Task: estimate the LDA result for Al7P2As5 (space group R3m) (under biaxial strain of -1% in the (0001) plane).
Answer: calculated band gap 1.36 eV

In the lab, Fe (cubic) shows a density of 7.87 g/cm³.
Task: estimate the LDA result for ε-Fe.
Answer: lattice constant a 2.407 Å, lattice constant c 3.804 Å, density 9.719 g/cm³, mean distance to the nearest neighbour 2.356 Å, shortest distance from Fe to its first shell of neighbours 2.356 Å and longest distance from Fe to its first shell of neighbours 2.407 Å

Task: estimate the GFN1-xTB (tight binding) result for TiMoS5 (space group Pmn21) (pressurized to 3 GPa).
Answer: calculated band gap 0.00 eV

Task: estimate the PBEsol+U result for a two-dimensional structure of CdSn3O4 (remark: doubtful).
Answer: ionization potential 5.18 eV

Q: What does PW91 give for PbMg2SeTe2 (space group Imm2)?
A: The calculated band gap is 1.45 eV.

Task: estimate the SCAN result for RuIrSi4 (space group R-3m) (remark: doubtful: it includes the strain energy of another functional's geometry).
Answer: formation energy -0.43 eV per atom

Q: What does MACE-MPA-0 (machine-learned potential) give for γ-TiAl (space group P4/mmm) (+2% uniaxial deformation along [100])?
A: The volume is 16.3 Å³ per atom.

Experimentally, MgO (rocksalt, Fm-3m) has a band gap of 7.5 eV (approximate value).
Task: estimate the HSE03 result for h-MgO.
Answer: calculated band gap 4.73 eV

Task: estimate the PBE+D3 result for Al3InAs4 (space group P-43m) (on the lattice of InGa3As4).
Answer: calculated band gap 1.22 eV

Task: estimate the MACE-MPA-0 (machine-learned potential) result for LiPdAl2 (space group Fm-3m).
Answer: formation energy -0.63 eV per atom

Q: What does EAM (force field) give for CoNi7Al8 (space group Pmmm) (under biaxial strain of +1% in the (001) plane)?
A: The energy relative to the unstrained cell is 1.098 meV/atom and the mean in-plane stress, positive in tension is 1.552 GPa.

Task: estimate the MACE-MPA-0 (machine-learned potential) result for TaNbN (space group Cm).
Answer: bulk modulus 277 GPa

Q: What does rev-vdW-DF2 give for rhombohedral MnBi2Se4?
A: The volume is 26.2 Å³ per atom.

In the lab, unstrained Pb2FeTaO6 (alloy, R3m) shows an ordered moment of 3.08 μB (for Fe, 10 K, neutron powder diffraction).
Q: What does PBE+U give for Pb2FeTaO6 (space group P4/mmm) (+3.6% shear deformation between [110] and [001]) (remark: not the ground state)?
A: The largest spin moment on one atom is 4.179 μB.

Task: estimate the rSCAN result for GeNb3C3Sn (space group Pmm2).
Answer: calculated band gap 0.00 eV

Experimentally, CuCl2 (C2/m) has a volume of 21.92 Å³/atom (diffraction).
Q: What does r²SCAN+rVV10 give for tolbachite (CuCl2) (space group C2/m)?
A: The volume is 21.0 Å³ per atom.